Calculated properties

crystal & space group & system & functional & remark & result & experiment \\
\hline
hexagonal TaSi2 & - & -1.5% (11-20) biaxial strain & DFT-PBE & - & electronic DOS in a window of about ±0.2 eV centered on the Fermi energy 0.315 states/eV per atom & - \\
Cs3NiF6 & P-1 & - & PBE+U & - & net spin moment 0.30 μB per atom & - \\
Ta2VN3 & P-6 & - & DFT-PBEsol & doubtful & electronic DOS in a window of about ±0.2 eV centered on the Fermi energy 0.186 states/eV per atom & - \\
NbMoS4 & P-6m2 & biaxially strained by +3% in the (0001) plane, cell otherwise fixed & GFN1-xTB (tight binding) & - & total density of states (TDOS) at EF 1.089 states/eV per atom; strain energy per atom 15.91 meV atom⁻¹; mean in-plane stress σ∥ (positive = tensile) 4.602 GPa & - \\
LiPt3B & P6/mmm & - & DFT-r2SCAN & - & electronic DOS in a window of about ±0.2 eV centered on the Fermi energy 0.290 states/eV per atom & - \\
InTe & C2/m & - & DFT (LDA) & doubtful & Hill-averaged shear modulus GH 16.71 GPa; Young's modulus (Voigt–Reuss–Hill average) 42.16 GPa; polycrystalline Poisson's ratio ν (Hill average) 0.262 & - \\
PdNiGe & P4/nmm & - & DFT-PBEsol & - & lattice parameter a 3.582 Å; lattice constant c 6.213 Å; mass density 9.902 g/cm^3; average nearest-neighbor distance 2.386 Å & a = 3.595, c = 6.272 Å (PbFCl type, X-ray diffraction), density 9.74 g/cm³ (PbFCl type, X-ray density, X-ray diffraction) \\
TiNi2AuZn2 & P4mm & -1.6% (100) biaxial strain & optB86b-vdW & - & calculated band gap 0.00 eV & - \\
Sb2Te3 & R-3m & uniaxial strain ∥ [11-20]: +4.5% & PBE+D3 & without LO-TO splitting & highest Γ-point phonon frequency 162 cm-1 & unstrained Sb2Te3 (R-3m): highest zone-centre phonon 166.4 cm⁻¹ (Raman) \\
MgZnGeO4 & Imma & uniaxial strain ∥ [100]: -1% & MACE-MPA-0 (machine-learned potential) & - & V/N 10.9 Å3/atom & - \\
beta-Si3N4 & P63/m & at 6 GPa & DFT-PBEsol & without LO-TO splitting & highest Γ-point phonon frequency 1069 cm-1 & Si3N4 (P63/m) at ambient pressure: highest zone-centre phonon 1047 cm⁻¹ (Raman) \\
TiMoN2 & P-6m2 & at 6 GPa & DFT-PBEsol & - & lowest zone-centre optic mode frequency (negative when imaginary) 254.2 cm-1 & - \\